First-principles data

According to r2SCAN+rVV10+SOC, ordered Mg0.25Cd0.75S (C2/m) has a calculated minimum direct band gap of 1.276 eV.
At the DFT (PBEsol) level, PbHgS2 (P3m1) (at the lattice parameters of CdHgS2) (remark: doubtful: the gap is so narrow that the bands may be crossed or inverted) shows a calculated minimum direct band gap of 0.658 eV.
According to hybrid DFT (HSE06), InBiSe4 (P2/c) (remark: doubtful) has a calculated minimum direct band gap of 0.587 eV.
At the hybrid DFT (HSE06) level, LiRbS (P42/mmc) shows a calculated minimum direct band gap of 2.955 eV.
At the DD-r2SCANH level, CaMg2Se3 (Immm) shows a calculated minimum direct band gap of 3.853 eV.
According to N12-SX, In3AlAs3Sb (Pmm2) (under 2 GPa) has a calculated minimum direct band gap of 0.782 eV.
At the vdW-DF2 level, Pb5S2Se3 (I4/mmm) shows a calculated minimum direct band gap of 0.661 eV.
At the SOGGA11-X level, wurtzite SiC (+1% strain along the [11-20] axis, no transverse cell relaxation) shows a calculated minimum direct band gap of 6.934 eV. When unstrained SiC (3C, F-43m) is measured, the smallest direct gap is 6.0 eV (298 K).
At the GLLB-SC level, SnSi3 (Cmcm) shows a calculated minimum direct band gap of 0.729 eV.
At the DD-PBE0 level, K2MgH3F (Immm) (under 1.5 GPa) shows a calculated minimum direct band gap of 6.832 eV.
At the B1WC level, calcio-olivine (Ca2SiO4) shows a calculated minimum direct band gap of 5.897 eV.
At the HISS level, ZrSn2S5Se (P3m1) shows a calculated minimum direct band gap of 2.204 eV.
According to HSE06+D3, CdI2-type SiS2 (P-3m1) (-1% uniaxial strain along [11-20]) has a calculated minimum direct band gap of 2.925 eV, a strain energy per atom of 1.231 meV per atom and a tension-positive uniaxial stress of -2.145 GPa.
At the evGW0@r2SCAN level, Na4AgI5 (Immm) shows a calculated minimum direct band gap of 4.566 eV.
At the DFT (PBEsol) level, YLuNb2O8 (Cm) shows a calculated minimum direct band gap of 3.740 eV.
At the WC level, CuRhS2 (R-3m) shows a calculated minimum direct band gap of 0.950 eV.
At the HISS+SOC level, RbYIn2I6 (R3) shows a calculated minimum direct band gap of 3.354 eV.
According to hybrid DFT (HSE06), ordered Ga0.25Al0.75N (P3m1) (uniaxial strain ε = -1.2% along [0001]) has a calculated minimum direct band gap of 4.846 eV. When Ga0.25Al0.75N (alloy, wurtzite, P63mc) is measured, the band gap is 5.25 eV (film, 300 K, deep-UV photoluminescence).
According to DFT (PBEsol), GaAl2As3 (P3m1) ((11-20) in-plane biaxial strain of +2.4%, no out-of-plane cell relaxation) has a calculated minimum direct band gap of 0.682 eV.
At the HISS+SOC level, In2CF2 (P-3m1) shows a calculated minimum direct band gap of 1.043 eV.
At the B3LYP level, BaSiP2O8 (C2/m) (uniaxial strain ε = -1% along [010]) shows a calculated minimum direct band gap of 7.758 eV.
According to hybrid DFT (HSE06), GaAl2BP4 (R3m) has a calculated minimum direct band gap of 1.708 eV.
At the hybrid DFT (HSE06) level, ScInAlN3 (P3m1) (under 8 GPa) shows a calculated minimum direct band gap of 3.522 eV.
According to hybrid DFT (HSE06), InGa3AlN5 (R3m) (+1.6% biaxial strain in the (0001) plane, other dimensions held) has a calculated minimum direct band gap of 1.909 eV, a strain energy per atom of 8.346 meV per atom and an average in-plane normal stress (+ tensile, − compressive) of 6.756 GPa.
At the hybrid DFT (HSE06) level, CaLa2Se4 (Fd-3m) shows a calculated minimum direct band gap of 3.104 eV.
According to DFT (r2SCAN), Lu4Cu4O4SSe3 (P4mm) has a calculated minimum direct band gap of 1.610 eV.
At the hybrid DFT (HSE06) level, Ga3AlP3Sb (Amm2) (on the lattice of Ga3AlAs3Sb) shows a calculated minimum direct band gap of 0.925 eV.
At the DFT (r2SCAN) level, Y2ScInN4 (P4mm) (biaxially strained by -1% in the (001) plane) shows a calculated minimum direct band gap of 0.828 eV.
At the DFT (PBEsol) level, LiIrS2 (P3m1) shows a calculated minimum direct band gap of 1.263 eV.
According to hybrid DFT (HSE06), LuBr2Cl (P1) (at the lattice parameters of InBr2Cl) has a calculated minimum direct band gap of 5.404 eV.
At the DD-RSH-CAM level, CsSrCO3F (P-6m2) (biaxially strained by -0.75% in the (11-20) plane) shows a calculated minimum direct band gap of 9.085 eV.
At the TASK level, Mg3Zn5S8 (P3m1) shows a calculated minimum direct band gap of 3.999 eV.